First-principles data

Task: estimate the r2SCAN+rVV10 result for C₁₀H₅ClO₃ (space group P1̄).
Answer: theoretical E_g^dir 2.626 eV

Q: What does HSE06 give for FeBr₃ (space group R3̄) (P = 1 GPa)?
A: The theoretical E_g^dir is 2.385 eV and the highest spin magnetic moment among all atomic sites is 4.083 μ_B.
Experiment gives FeBr3 (R-3) at ambient pressure an ordered moment of 4.9 μB (single crystal, for Fe, 4.8 K, single-crystal neutron diffraction).

Task: estimate the SCAN0 result for Na₂CAs₂ (space group I4/mmm).
Answer: theoretical E_g^dir 2.217 eV and median photon energy hν for optical transitions 3.860 eV

Task: estimate the HSE06 result for GeSi₅ (space group C222) (+1.5% isotropic strain within the (001) plane).
Answer: theoretical E_g^dir 1.007 eV, m_h* (harmonic average over directions) 0.208 mₑ, strain energy per atom 4.900 meV per atom and mean in-plane stress (negative in compression) 2.573 GPa

Task: estimate the HSE06 result for BeHg₄Se₃S₂ (space group Imm2) (P = 4 GPa).
Answer: theoretical E_g^dir 0.433 eV

Q: What does HSE06 give for Cu₂SrSnSe₄ (space group I4̄2m) (P = 4 GPa)?
A: The theoretical E_g^dir is 1.126 eV.

Task: estimate the HSE06 result for Ga2AlN3 (space group P3m1) (+2% biaxial strain in the (0001) plane, other dimensions held).
Answer: theoretical E_g^dir 3.564 eV, strain energy per atom 13.61 meV per atom and mean in-plane stress (negative in compression) 9.463 GPa
As measured, Ga2AlN3 (alloy, P63mc) has a band gap of 4.09 eV (film, photoluminescence peak).

Task: estimate the HSE06 result for CdSe (space group I4̄3m).
Answer: theoretical E_g^dir 1.971 eV and median photon energy hν for optical transitions 5.767 eV
When CdSe (P63mc) is measured, the band gap is 1.73 eV (bulk).